Computed values

Within LDA, 1T-tin diselenide (at 1 GPa) (remark: without LO-TO splitting) is found to have a top optical phonon of 245 cm⁻¹.
Within PBEsol, Pb3VN3 [Cmcm, #63] is found to have an energy of formation of 0.2 eV per atom.
TaMoN [P3m1, #156] was studied in SevenNet-l3i5 (machine-learned potential) (remark: without LO-TO splitting), where its top optical phonon equals 506 cm⁻¹.
Within PBE+D3, lutetium fluoride (LuF3) [P-3c1, #165] (+3.6% [0001] uniaxial strain) is found to have a mean electron mass of 0.48 electron masses.
Within PBE, TaWN2 [P4/mmm, #123] is found to have a density of states within about 0.2 eV of the Fermi level of 0.484 states/eV per atom.
A freestanding sheet of NbReS4 was studied in r2SCAN+SOC, where its electron affinity equals 4.7 eV.
TaMo3S5Se3 [P3m1, #156] ((0001)-plane biaxial strain: +1%) was studied in LDA, where its net moment equals 0.0 μB per atom.
magnesium metagermanate (MgGeO3) [I4/mcm, #140] was studied in rigid-ion Morse (force field), where its volume equals 10 Å³ per atom. Experimentally, MgGeO3 (C2/c) has a volume of 10.88 Å³/atom (293 K, diffraction).
B3N2P [Imm2] was studied in LDA, where its mean electron mass equals 0.29 electron masses.
PtPd2NiSi4 [Pm, #6] ((001)-plane biaxial strain: +1%) was studied in PBEsol, where its density of states within about 0.2 eV of the Fermi level equals 0.258 states/eV per atom.
Within optB88-vdW, 2H-tungsten diselenide [P63/mmc, #194] ((0001)-plane biaxial strain: +2.4%) is found to have an energy relative to the unstrained cell of 15.85 meV/atom and a mean in-plane stress, positive in tension of 4.762 GPa.
KMgBi [P4/nmm, #129] was studied in PBEsol+SOC, where its volume equals 33 Å³ per atom.
Zr4CdSnC2 [P-6m2, #187] was studied in SevenNet-l3i5 (machine-learned potential) (remark: without LO-TO splitting), where its top optical phonon equals 504 cm⁻¹.
BaMn9Ge4 [I4/mcm, #140] was studied in PBE, where its volume equals 14 Å³ per atom.
SrPbPI [Pmm2] was studied in LDA, where its energy of formation equals -0.7 eV per atom.
Sn2CuO3 [Cmm2, #35] was studied in r²SCAN, where its volume equals 17 Å³ per atom.
Within PBE, BaPr2FeS5 [I4/mcm, #140] (remark: 4f levels left out) is found to have a computed gap between filled and empty bands at the mesh's k-points, which can be wider than the band gap (0 if under 0.1 eV) of 0.00 eV.
BaSr2Ti3O9 [P-3m1, #164] (+2.25% biaxial strain parallel to (0001), zero out-of-plane strain) was studied in HSE06, where its computed smallest direct gap equals 3.283 eV.
Within LDA, Au2P3 [C2/m, #12] (at 6 GPa) is found to have a volume of 17 Å³ per atom. In experiments on Au2P3 (C2/m) at ambient pressure, the volume is 18.77 Å³/atom (diffraction).
Heusler Co2FeSn [Fm-3m, #225] was studied in LDA (remark: doubtful: the average over energy may be far from the value at the Fermi level itself, and can even change the other way), where its density of states within about 0.2 eV of the Fermi level equals 1.565 states/eV per atom, its mean Fermi velocity equals 1.746 10⁵ m/s and its spin polarisation near the Fermi level equals -74.28 %.
HgBe3S2Se2 [Pmm2] was studied in PET-MAD-S 1.6+D3(BJ) (machine-learned potential), where its energy of formation equals -0.8 eV per atom.
CuNbO3 [R-3, #148] was studied in PBE+U (remark: doubtful: it includes the strain energy of another functional's geometry), where its energy relative to the R-3c structure equals -11.79 meV/atom.
Within PBE, fcc Fe [Fm-3m] (remark: not the ground state; doubtful) is found to have a net moment of 1.1 μB per atom. Experiment gives Fe (fcc, Fm-3m) a saturation moment per atom of 2.5 μB (film, metastable fcc, epitaxial, high-spin, lattice constant 3.65 A).
GaB5N3P3 [Amm2, #38] was studied in LDA, where its hole mass (harmonic mean over directions) equals 0.141 m_e.
alpha-rhodium(III) oxide (+1.5% biaxial strain parallel to (10-10), zero out-of-plane strain) was studied in PBE (remark: doubtful), where its mean electron mass equals 2.51 electron masses.
AuAgIn8 [C222, #21] was studied in MACE-MPA-0 (machine-learned potential), where its lowest optical phonon at the zone centre (negative if imaginary) equals 29.22 cm⁻¹.
Within PET-OMat-S (machine-learned potential), ordered Ga0.75Al0.25P0.875As0.125 [P3m1, #156] (remark: without LO-TO splitting) is found to have a top optical phonon of 441 cm⁻¹.
ordered GaP0.5As0.5 [P3m1, #156] was studied in HSEsol, where its computed smallest direct gap equals 1.526 eV. As measured, GaP0.5As0.5 (alloy, F-43m) has a smallest direct gap of 2.04 eV (polycrystal, 1e+17 carriers per cm³, 300 K, electroreflectance).
Within PBEsol, a sheet of FeCrO4 (+3% uniaxial strain in its plane, at right angles to a shortest lattice vector) is found to have a work function of 7.0 eV.
ordered ScIn0.5Ga0.5Se3 [R3, #146] ((0001)-plane biaxial strain: +2%) was studied in GLLB-SC, where its mean electron mass equals 0.48 electron masses.
Within LAK, TeSe [P4/mmm] is found to have a density of states within about 0.2 eV of the Fermi level of 0.547 states/eV per atom and a mean Fermi velocity of 14.36 10⁵ m/s.
Within PBEsol, BSb [F-43m] is found to have a density of 6.142 g/cm³, a mean distance to the nearest neighbour of 2.266 Å, a lattice constant a of 5.234 Å and a mean distance from the Sb site to its 4 nearest neighbours of 2.266 Å.